Simulation summary

DFT (PBE) gives WTi3Si3Ge [No. 6] a volume of 15.2 Å^3/atom.
DFT (PBE) predicts that ordered In0.25Ga0.75N [No. 8] (ε_biax = -3% in the (100) plane) has a volume of 12.4 Å^3/atom.
DFT (PBE) gives Mg8Ni4B [No. 227] a volume of 16.2 Å^3/atom.
DFT (PBE) gives ordered Ta0.5Nb0.5N [No. 59] a volume of 10.8 Å^3/atom.
r²SCAN+rVV10 predicts that Ge2Bi2Se5 [No. 164] has a volume of 25.9 Å^3/atom.
PBE+D3(BJ) gives Zn2NBr [P3m1] a volume of 17.6 Å^3/atom.
PET-OMat-S (machine-learned potential) gives cobalt ferrite [No. 227] (under 20 GPa pressure) a volume of 9.4 Å^3/atom.
DFT (PBE) gives 4H-zinc sulphide (initial space group P63mc) a volume of 20.2 Å^3/atom. When it is measured, the volume is 19.81 Å³/atom (4-layer polytype, diffraction).
DFT (PBEsol) gives Zr6NbN7 [No. 166] (ε_biax = -1.5% in the (0001) plane) a volume of 11.4 Å^3/atom.
GFN1-xTB (tight binding) gives ordered GaP0.5As0.5 [No. 8] (ε_biax = +1.5% in the (001) plane) a volume of 23.6 Å^3/atom.
PET-OMat-S (machine-learned potential) predicts that MgCo6Si6 [No. 191] has a volume of 11.9 Å^3/atom.
MACE-MPA-0 (machine-learned potential) gives cubic zirconium trialuminide a volume of 17.1 Å^3/atom. In experiments on ZrAl3 (I4/mmm), the volume is 17.26 Å³/atom (diffraction).
DFT (LDA) gives cobalt monoboride [No. 62] (-1.2% [100] uniaxial strain) a volume of 7.3 Å^3/atom. Measurements on unstrained CoB (Pnma) find a volume of 7.86 Å³/atom (diffraction).
DFT (PBE) gives MgPt2In3 [R3m] a volume of 22.2 Å^3/atom.
BLYP predicts that ordered MgS0.5Se0.5 [No. 156] (under 4 GPa pressure) has a volume of 24.2 Å^3/atom.
vdW-DF-C09 predicts that B2 MgAg [No. 221] (under 8 GPa pressure) has a volume of 16.3 Å^3/atom. Experiment gives MgAg (Pm-3m) at ambient pressure a volume of 18.16 Å³/atom (diffraction).
DFT (PBEsol) gives SnGe2Si3N8 [No. 6] (ε_biax = +2.4% in the (001) plane) a volume of 12.3 Å^3/atom.
WC predicts that Cd2Mn3O8 [C2/m] has a volume of 11.1 Å^3/atom. In experiments on Cd2Mn3O8 (C2/m), the volume is 11.22 Å³/atom (diffraction).
DFT (PBEsol) gives nickel (FM state) a volume of 10.4 Å^3/atom. Experimentally, Ni (Fm-3m) has a volume of 10.94 Å³/atom (293 K, diffraction).
PBE+D3(BJ) gives Sb2OSe2 [No. 129] a volume of 21.9 Å^3/atom.
DFT (PBEsol) predicts that GaPO4 [I-4] has a volume of 15.1 Å^3/atom. Experimentally, GaPO4 (P3121) has a volume of 12.60 Å³/atom (173 K, diffraction).
DFT (PBEsol) predicts that In6Se7 [P21/m] (at 3 GPa) has a volume of 23.7 Å^3/atom. Experimentally, In6Se7 (P21) at ambient pressure has a volume of 25.55 Å³/atom (diffraction).
PBE+U predicts that orthorhombic gadolinium scandate has a volume of 12.8 Å^3/atom. As measured, it has a volume of 12.47 Å³/atom (diffraction).
optB88-vdW gives ordered Ge0.25Si0.75 [No. 10] a volume of 21.3 Å^3/atom.